{"compound": "N1 Nb1", "space_group": "I4₁md, tetragonal", "method": "DFT-LDA", "shear modulus (VRH average) [GPa]": 258.5, "modulus of elasticity (Hill average) [GPa]": 623.9, "single-crystal elastic constant C11 [GPa]": 760.4, "single-crystal elastic constant C12 [GPa]": 168.8, "single-crystal elastic constant C13 [GPa]": 164.4, "experiment": "N1 Nb1 (hexagonal epsilon-N1 Nb1, P63/mmc): shear modulus 200.5 GPa (ceramic, 300 K, ultrasonic interferometry); N1 Nb1 (hexagonal): Young's modulus 480 GPa"}
{"compound": "Mo1 S4 Zr1", "space_group": "P6̄m2, hexagonal", "method": "GFN1-xTB (tight binding)", "remark": "doubtful: it relaxed to a cell whose proportions differ from the given one's by over 8%", "shear modulus (VRH average) [GPa]": 20.31, "modulus of elasticity (Hill average) [GPa]": 54.05, "single-crystal elastic constant C11 [GPa]": 128.1, "single-crystal elastic constant C12 [GPa]": 54.86, "single-crystal elastic constant C13 [GPa]": 17.00}
{"compound": "Cd6 S1 Te6 Zn1", "space_group": "Cm, monoclinic", "method": "Stillinger-Weber (force field)", "shear modulus (VRH average) [GPa]": 21.84, "modulus of elasticity (Hill average) [GPa]": 56.61}
{"compound": "B3 MgSe", "method": "DFT (PBE)", "shear modulus (VRH average) [GPa]": 16.20, "modulus of elasticity (Hill average) [GPa]": 43.44, "Poisson's ratio (Voigt–Reuss–Hill average)": 0.341, "longitudinal sound velocity vl (polycrystalline) [km s⁻¹]": 4.584, "transverse elastic wave velocity in the polycrystal [km s⁻¹]": 2.254, "θD from the mean sound velocity [K]": 251.5}
{"compound": "Ir3Pt", "space_group": "Pm-3m", "system": "on the lattice of Ni3Pt", "method": "MACE-MPA-0 (machine-learned potential)", "shear modulus (VRH average) [GPa]": 378.6, "modulus of elasticity (Hill average) [GPa]": 996.3, "single-crystal elastic constant C11 [GPa]": 1306, "single-crystal elastic constant C12 [GPa]": 699.9, "single-crystal elastic constant C44 [GPa]": 439.1, "Poisson's ratio (Voigt–Reuss–Hill average)": 0.316}
{"compound": "Ge1 S1 Se1", "space_group": "P3m1, trigonal", "method": "DFT-LDA", "shear modulus (VRH average) [GPa]": 12.77, "modulus of elasticity (Hill average) [GPa]": 34.60, "single-crystal elastic constant C11 [GPa]": 81.67, "single-crystal elastic constant C12 [GPa]": 49.86, "single-crystal elastic constant C13 [GPa]": 34.36, "single-crystal elastic constant C33 [GPa]": 31.57}
{"compound": "Bi1 Li3 Se3", "space_group": "R3c, rhombohedral", "method": "PET-MAD-S 1.6+D3(BJ) (machine-learned potential)", "shear modulus (VRH average) [GPa]": 16.38, "modulus of elasticity (Hill average) [GPa]": 40.68, "single-crystal elastic constant C11 [GPa]": 53.54, "single-crystal elastic constant C12 [GPa]": 21.71, "single-crystal elastic constant C13 [GPa]": 11.86, "single-crystal elastic constant C33 [GPa]": 42.46}
{"compound": "B2 MgAg", "space_group": "Pm3̄m, cubic", "method": "SevenNet-l3i5 (machine-learned potential)", "shear modulus (VRH average) [GPa]": 13.23, "modulus of elasticity (Hill average) [GPa]": 37.07, "single-crystal elastic constant C11 [GPa]": 69.66, "single-crystal elastic constant C12 [GPa]": 59.03, "single-crystal elastic constant C44 [GPa]": 23.94, "Poisson's ratio (Voigt–Reuss–Hill average)": 0.401, "experiment": "C11 83.8 GPa (single crystal, 300 K, ultrasonic pulse-echo), C12 56.35 GPa (single crystal, 300 K, ultrasonic pulse-echo), C44 51.7 GPa (beta', single crystal, 77 K)"}
{"compound": "B4 Th1 V1", "space_group": "Cmmm, orthorhombic", "method": "PET-MAD-S 1.6 (machine-learned potential)", "shear modulus (VRH average) [GPa]": 160.3, "modulus of elasticity (Hill average) [GPa]": 372.2, "Poisson's ratio (Voigt–Reuss–Hill average)": 0.161, "longitudinal sound velocity vl (polycrystalline) [km s⁻¹]": 6.874, "transverse elastic wave velocity in the polycrystal [km s⁻¹]": 4.370, "θD from the mean sound velocity [K]": 648.0}
{"compound": "Ba3ZrSn2O9", "space_group": "P-3m1", "method": "SevenNet-l3i5 (machine-learned potential)", "shear modulus (VRH average) [GPa]": 88.88, "modulus of elasticity (Hill average) [GPa]": 221.5, "single-crystal elastic constant C11 [GPa]": 262.2, "single-crystal elastic constant C12 [GPa]": 85.54, "single-crystal elastic constant C13 [GPa]": 87.86, "single-crystal elastic constant C33 [GPa]": 261.6}
{"compound": "Ba1 Nb1 Sb2", "space_group": "I4/mmm, tetragonal", "method": "SevenNet-l3i5 (machine-learned potential)", "shear modulus (VRH average) [GPa]": 13.05, "modulus of elasticity (Hill average) [GPa]": 36.00, "single-crystal elastic constant C11 [GPa]": 70.04, "single-crystal elastic constant C12 [GPa]": 47.11, "single-crystal elastic constant C13 [GPa]": 37.80, "single-crystal elastic constant C33 [GPa]": 64.36}
{"compound": "zinc-blende GaN", "space_group": "F-43m", "method": "DFT (PBEsol)", "shear modulus (VRH average) [GPa]": 105.2, "modulus of elasticity (Hill average) [GPa]": 265.9, "single-crystal elastic constant C11 [GPa]": 269.8, "single-crystal elastic constant C12 [GPa]": 146.8, "single-crystal elastic constant C44 [GPa]": 150.6, "experiment": "C11 285 GPa (4.7 K, picosecond acoustics); GaN (F-43m): Young's modulus 293 GPa (film, Berkovich nanoindentation), C12 149 GPa (film, 515 nm, 295 K, surface Brillouin scattering), C44 157.7 GPa (film, 515 nm, 295 K, surface Brillouin scattering); GaN (wurtzite, P63mc): shear modulus 121 GPa (single crystal, indentation)"}
{"compound": "C15b Be₅Au", "method": "CHGNet 0.3.0 (machine-learned potential)", "shear modulus (VRH average) [GPa]": 33.57, "modulus of elasticity (Hill average) [GPa]": 92.09, "single-crystal elastic constant C11 [GPa]": 163.9, "single-crystal elastic constant C12 [GPa]": 97.39, "single-crystal elastic constant C44 [GPa]": 33.79, "Poisson's ratio (Voigt–Reuss–Hill average)": 0.372}
{"compound": "Hf6WGa2", "space_group": "P-62m", "method": "PET-OMat-S (machine-learned potential)", "shear modulus (VRH average) [GPa]": 37.79, "modulus of elasticity (Hill average) [GPa]": 102.0, "single-crystal elastic constant C11 [GPa]": 158.3, "single-crystal elastic constant C12 [GPa]": 83.00, "single-crystal elastic constant C13 [GPa]": 104.3, "single-crystal elastic constant C33 [GPa]": 124.6}
{"compound": "HgZn3Se2Te2", "space_group": "Pmm2", "method": "DFT (PBEsol)", "shear modulus (VRH average) [GPa]": 21.58, "modulus of elasticity (Hill average) [GPa]": 57.10, "Poisson's ratio (Voigt–Reuss–Hill average)": 0.323, "longitudinal sound velocity vl (polycrystalline) [km s⁻¹]": 3.619, "transverse elastic wave velocity in the polycrystal [km s⁻¹]": 1.850}
{"compound": "B1 InN", "method": "GFN1-xTB (tight binding)", "shear modulus (VRH average) [GPa]": 73.04, "modulus of elasticity (Hill average) [GPa]": 183.7, "single-crystal elastic constant C11 [GPa]": 292.4, "single-crystal elastic constant C12 [GPa]": 42.86, "single-crystal elastic constant C44 [GPa]": 50.25, "Poisson's ratio (Voigt–Reuss–Hill average)": 0.257}